Simulation summary

compound & space group & system & theory & remark & result & experimental value \\
\hline
TiNbSi4 & F222 & (110) surface, 4.1 Å film & LDA & - & work function Φ 4.39 eV & - \\
rhombohedral Cd4KP3 & R-3m, rhombohedral & substitutional Ag impurity at the Cd site (Ag_Cd) (3-fold site), doped with 6.25% silver and biaxially strained by -3% in the (0001) plane & PBEsol & - & unit-cell parameter a 4.199 Å; c 35.96 Å; average distance from the dopant site to its 3 nearest neighbors 2.412 Å; relative change in volume per atom 0.104 % & - \\
Cs3KAg2SbBi & Pm & - & r²SCAN+rVV10 & - & direction-averaged hole mass m_h (harmonic mean) 1.906 m0 & - \\
rocksalt MgS & Fm-3m, cubic & - & CHGNet 0.3.0 (machine-learned potential) & - & V/N 17.9 Å³/atom & volume = 17.61 Å³/atom (diffraction) \\
BaCuF4 & Cmc21 & (010) surface, 21.4 Å film & PBEsol & doubtful & maximum local spin moment 0.736 Bohr magnetons & - \\
TiSe2 & - & substitutional Bi impurity at the Ti site (Bi_Ti) in a sheet, doped with 8.33% bismuth & PBE & - & work function Φ 5.33 eV & - \\
trigonal MoVN2(10-10) & P-3m1, trigonal & 7.2 Å thick layer & LDA & - & work function Φ 4.81 eV & - \\
Ni & - & - & PBE & doubtful: the average over energy may be far from the value at the Fermi level itself, and can even change the other way & density of states within about 0.4 eV of the Fermi energy 1.549 states/eV per atom & - \\
CaMgTe2 & P3m1 & (11-20) surface, 9.5 Å film & AM05 & - & EA 2.81 eV & - \\
monoclinic BiSb3Se2Te4 & Pm, monoclinic & sheet, thickness of 2 layers & LDA & doubtful & EA 4.47 eV & - \\
B20 AlPt & - & - & PET-OMat-S (machine-learned potential) & - & ΔH_f -1.05 eV/atom & formation enthalpy = -47.95 kcal/mol, or -1.04 eV/atom (298 K) \\
cubic K(001) & Im-3m, cubic & 5.2 Å thick layer & PET-MAD-S 1.6 (machine-learned potential) & - & E_surf 0.14 J/m² & K (bcc, Im-3m): mean surface energy = 0.149 J/m² \\